{"formula": "Ta₃MoVSe₁₀", "sg": "#160", "case": "neutral Se vacancy (site 2 of 10), supercell size: 45 atoms", "xc": "r2SCAN+rVV10", "density of states within about 0.4 eV of the Fermi level [states/eV per atom]": 0.318, "largest spin moment on one atom [μB]": 1.753}
{"formula": "Ga₆Al₂P₅Sb₃", "sg": "#160", "case": "neutral Al vacancy (site 2 of 2), 48-atom cell, chemical potentials of the pure elements", "xc": "r2SCAN+D4+SOC", "remark": "doubtful: it includes the strain energy of another functional's geometry", "formation energy [eV]": 1.91}
{"formula": "MgPd₂Au₅", "sg": "#55", "case": "neutral Pd vacancy, supercell size: 32 atoms", "xc": "r²SCAN", "density of states within about 0.4 eV of the Fermi level [states/eV per atom]": 0.276}
{"formula": "GdPt2In", "case": "(10-10) film, about 8 Å thick, with La for the outermost Gd", "xc": "HSE06", "magnetic moment [μB per atom]": 0.90}
{"formula": "Nb5Ir4Rh", "sg": "P4/mmm", "case": "(101) surface, 11.2 Å film", "xc": "r²SCAN", "surface energy [J/m²]": 2.79}
{"formula": "SrIr₂Si₂", "sg": "#139", "case": "neutral Ir self-interstitial, supercell size: 25 atoms", "xc": "r²SCAN", "largest shift of a host atom [Å]": 0.528}
{"formula": "YSc₂S₃", "sg": "#164", "case": "(10-10) slab, 12.9 Å thick film", "xc": "HSEsol+SOC", "theoretical band gap [eV]": 0.00}
{"formula": "Cs₃IrF₆", "sg": "#12", "case": "K-on-Cs substitution (6-fold site), 1 of 9 replaced", "xc": "DD-RSH-CAM", "theoretical widest gap near the Fermi level [eV]": 8.266, "theoretical gap between filled and empty levels [eV]": 8.266}
{"formula": "IrCo₂Ni₂Al₅", "sg": "#99", "xc": "PBEsol", "volume [Å³ per atom]": 11.9}
{"formula": "K2ZrF6", "sg": "C2/c", "case": "(110) surface, 11.3 Å film", "xc": "HISS", "electron affinity [eV]": 0.52}
{"formula": "Pt₄CuAl₇", "sg": "#160", "case": "neutral O in an interstitial position, 48-atom cell, chemical potentials of the pure elements", "xc": "SevenNet-0 (machine-learned potential)", "formation energy [eV]": -1.31}
{"formula": "ZrIrP", "sg": "Pnma", "case": "(100) surface, 6.5 Å film", "xc": "PBEsol", "density of states within about 0.2 eV of the Fermi level [states/eV per atom]": 0.483}
{"formula": "CrB-type HfAl", "sg": "#63", "xc": "r²SCAN", "lattice constant a [Å]": 3.239, "lattice constant b [Å]": 10.80, "lattice constant c [Å]": 4.275, "density [g/cm³]": 9.122, "mean distance to the nearest neighbour [Å]": 2.741, "shortest distance between two atoms [Å]": 2.621, "measured": "a = 3.253, b = 10.822, c = 4.28 Å (on the paper's own axes), density = 8.97 g/cm³ (Bf type, powder, directly measured density)"}
{"formula": "Pt₂Cu", "sg": "#156", "xc": "r²SCAN", "lattice constant a [Å]": 5.446, "lattice constant c [Å]": 6.645}
{"formula": "Ta₂RuNiSi₂", "sg": "#160", "xc": "MS1", "theoretical widest gap near the Fermi level [eV]": 0.736, "theoretical gap between filled and empty levels [eV]": 0.736}
{"formula": "VPd₄Cu₃", "sg": "#51", "case": "Nb-on-vanadium substitution, 1 of 4 replaced", "xc": "r²SCAN", "remark": "doubtful: the cells may be in different spin or electronic states, so their differences needn't come from the stated change", "density of states within about 0.4 eV of the Fermi level [states/eV per atom]": 0.536, "net spin moment of the cell [μB]": 6.61}
{"formula": "Cu₂AlBSe₄", "sg": "#82", "xc": "PBEsol", "theoretical widest gap near the Fermi level [eV]": 1.378, "theoretical gap between filled and empty levels [eV]": 1.378}
{"formula": "Ru₃Te₈", "sg": "#148", "xc": "r²SCAN", "lattice constant a [Å]": 9.342, "lattice constant c [Å]": 10.92}
{"formula": "WRh₂", "sg": "#11", "xc": "PBEsol", "theoretical band gap [eV]": 0.00}
{"formula": "Li₂AgAsSe₄", "sg": "#121", "xc": "PBEsol", "hole mass (harmonic mean over directions) [m_e]": 1.218, "shear modulus (Hill average) [GPa]": 8.43, "Young's modulus (Hill average) [GPa]": 23.44, "elastic constant C11 [GPa]": 48.47, "elastic constant C12 [GPa]": 37.81, "elastic constant C13 [GPa]": 30.03}
{"formula": "CsGaBiH", "sg": "P3m1", "xc": "PBEsol", "volume [Å³ per atom]": 29.0}
{"formula": "KOsOBr₄", "sg": "#12", "case": "2D sheet, 2-layer slab", "xc": "r2SCAN+rVV10", "work function [eV]": 6.60}
{"formula": "In₅Sn", "sg": "#155", "xc": "HSE06", "density of states within about 0.2 eV of the Fermi level [states/eV per atom]": 0.441}
{"formula": "TaCo", "sg": "#63", "case": "(010) slab, 4.1 Å thick film", "xc": "r2SCAN+rVV10", "surface energy [J/m²]": 3.35}
{"formula": "Ag₅Cu₂", "sg": "#166", "case": "(11-20) slab, 5.6 Å thick film", "xc": "PBEsol", "surface energy [J/m²]": 1.25}
{"formula": "Pb₄Cd₂TeSSe₄", "sg": "#5", "xc": "r²SCAN", "hole mass (harmonic mean over directions) [m_e]": 0.277, "energy of mixing from Pb2CdSSe2 and Pb2CdTeSe2 in the Imm2 structure [meV/atom]": 0.084}
{"formula": "LiZrRhPb", "sg": "#216", "xc": "PET-OMat-S (machine-learned potential)", "shear modulus (Hill average) [GPa]": 51.26, "Young's modulus (Hill average) [GPa]": 133.4, "elastic constant C11 [GPa]": 156.8, "elastic constant C12 [GPa]": 89.48, "elastic constant C44 [GPa]": 67.92, "Poisson's ratio (Hill average)": 0.301}
{"formula": "MoPt2Si3", "sg": "Pmc21", "case": "Mn substituting for Pt (5-fold site), 12.5% Mn", "xc": "PBEsol+DMFT", "largest lasting moment of a d shell in the paramagnet [μB]": 2.626, "largest instantaneous moment of a d shell [μB]": 2.946}
{"formula": "Sn2Si6C5Ge3", "sg": "Pm", "case": "neutral Si vacancy (site 3 of 6), 32-atom cell, from the pure elements", "xc": "HSE06", "remark": "doubtful: it includes the strain energy of another functional's geometry", "formation energy [eV]": -1.49}
{"formula": "Hf₂Ni₃CuAl₂", "sg": "#156", "case": "(11-20) slab, 10.2 Å thick film", "xc": "PBEsol", "surface energy [J/m²]": 2.28}
{"formula": "hexagonal LaH₃O₃", "case": "(0001) slab, 3.8 Å thick film", "xc": "r²SCAN", "theoretical smallest direct gap [eV]": 5.243}
{"formula": "Sr3TiRuO7", "sg": "I4mm", "case": "neutral O vacancy (next to 2 Ru), 48-atom cell", "xc": "HSE06", "net spin moment of the cell [μB]": 8, "largest spin moment on one atom [μB]": 1.641}